[DFT (r2SCAN)] tin dioxide (SnO2) in C2/m, No. 12: average volume per atom = 12.5 Å³/atom; vs measured: SnO2 (P42/mnm): volume = 11.91 Å³/atom (diffraction)
[r2SCAN+rVV10] Ag2CuVO4 in I-4, No. 82: ΔH_f = -1.29 eV per atom
[r2SCAN, from the Fermi surface] CsCl-type TaMo: ⟨ω_p⟩ = 8.08 eV
[hybrid DFT (HSE06)] Ca2ReAgH6 in Fm-3m, No. 225: calculated minimum direct band gap = 1.89 eV
[DFT (r2SCAN)] KHf2SbSe6 in P-31m, No. 162: bulk elastic modulus = 22 GPa
[r2SCAN+rVV10] Be4Al3Si5C7N3 in R3m, No. 160, temperature: 300: lattice contribution to the thermal conductivity at 300 K, maximized over direction (Boltzmann equation, r2SCAN functional) = 108.81 W/mK, Tr(κ_L)/3 of the isotopically pure material at 300 K (BTE, r2SCAN functional) = 95.92 W/mK, relative weight of four-phonon processes in the scattering of heat-conducting phonons at 300 K (r2SCAN Boltzmann transport) = 2.4 %, Λ_50 at 300 K (phonon BTE, r2SCAN) = 128.9 nm, κ_L along a at 300 K (BTE, r2SCAN) = 108.81 W/mK, component of the lattice thermal conductivity tensor along b at 300 K (DFT-r2SCAN, BTE) = 108.81 W/mK
[DFT (r2SCAN)] TiNbO4 in I-4m2, (100) surface: specific surface energy = 0.84 J m-2
[DFT (r2SCAN)] PrMoN3 in I41: ΔH_f = -1.00 eV per atom
[r2SCAN+rVV10] K3Tc4O12 in P23, No. 195: mass per unit volume = 4.38 g/cm3, energy above the convex hull of competing phases = 92 meV per atom, energy of cohesion = 5.09 eV per atom, Fermi-level density of states = 0.32 per eV per atom
[DFT (r2SCAN)] ErMg2SeS2 in P-3m1, No. 164: ΔH_f = -1.72 eV per atom
[r2SCAN+U] nickel dichromate (NiCr2O7) in P21/c, No. 14: mass per unit volume = 2.81 g/cm3, energy above the convex hull of competing phases = 39 meV per atom
[r2SCAN+U] CoCr(BO3)2(11-2) in P2/c, No. 13: ionization potential = 6.95 eV
[r2SCAN+rVV10] rocksalt tin monoselenide in Fm-3m, No. 225: ΔH_f = -0.44 eV per atom; vs measured: SnSe (Pnma): formation enthalpy = -21.7 kcal/mol, or -0.471 eV/atom (298 K, hot-zone calorimetry)
[r2SCAN+rVV10] PbGa2Te4 in I422, No. 97: bulk elastic modulus = 32 GPa
[DFT (r2SCAN)] Nb2VO6 in P42/mnm: mass per unit volume = 5.37 g/cm3, energy above the convex hull of competing phases = -14 meV per atom, energy of cohesion = 6.67 eV per atom
[DFT (r2SCAN)] LiLaMg2 in P42/mmc, No. 131: λ⟨ω²⟩ = 71 meV², ω_log (r2SCAN) = 11.6 meV
[DFT (r2SCAN)] TiV2CN2 in P63/mmc, spin-orbit: if heavy: ρ_ph(300 K) along the best-conducting direction (r2SCAN, SOC-corrected where applicable) = 26.62 μΩ·cm, resistivity along the most resistive direction divided by that along the least resistive (r²SCAN, any spin-orbit correction included) = 1.23, phonon contribution to the resistivity at 77 K from Ziman's formula with the r2SCAN functional and any spin-orbit coupling (SOC) correction = 1.27 μΩ·cm, phonon-limited temperature coefficient of resistivity α (300 K) = 0.512 % per K, Drude momentum relaxation time of electrons at 300 K in r2SCAN, with any spin-orbit coupling correction included = 36.8 fs, plasma energy ħω_p calculated with r2SCAN, including any SOC shift = 2.09 eV
[Boltzmann equation in r2SCAN] La6IrO12 in R-3 (remark: without scattering by spins): lattice thermal conductivity anisotropy κ_max/κ_min at 300 K (r2SCAN) = 1.3, r2SCAN phonon thermal conductivity κ_ph in the direction of poorest heat conduction at 300 K = 3.71 W/mK, mean κ_lat at T = 300 K obtained by solving the phonon Boltzmann equation with r2SCAN force constants = 4.03 W/mK
[r2SCAN, from the optical spectrum] NbMo2Al in P42/mmc, No. 131: conduction-electron plasma energy = 3.05 eV
[HSE06+D3] ZnCl2 in P-3m1: HSE06 Raman shift of the most intense line = 266 1/cm, dS/dΩ of the strongest Raman line with ω > 50 cm⁻¹ (HSE06) = 199.3 10⁻⁹ per cm and steradian, HSE06 differential Raman cross section per unit volume summed over all non-LO lines above 50 cm⁻¹ = 235.1 10⁻⁹ per cm and steradian, area of the dominant Raman line normalised to that of the whole spectrum, from the HSE06 hybrid functional = 85 %, ω_max(Γ) in HSE06 without LO-TO splitting = 266 1/cm
[r2SCAN+rVV10] NaGaGeSe4 in I-4, No. 82: mass per unit volume = 4.31 g/cm3, energy above the convex hull of competing phases = 15 meV per atom, energy of cohesion = 3.42 eV per atom
[r2SCAN+rVV10] Ni2Rh2Ir in C2/m, No. 12: width of the hyperbolic energy window = 0.00 eV, chroma √(a*² + b*²) = 3, color coordinate L* = 90, color coordinate a* = 0.00, colour coordinate b* = 3, minimum plasma energy over polarizations = 4.38 eV
[DFT (r2SCAN)] MgZr3P4 in Pm-3m, No. 221: ΔH_f = -1.31 eV per atom
[r2SCAN, from the optical spectrum] RhTe2 in P-3m1, wavelength: 1064, thickness: 10: conduction-electron plasma energy = 5.70 eV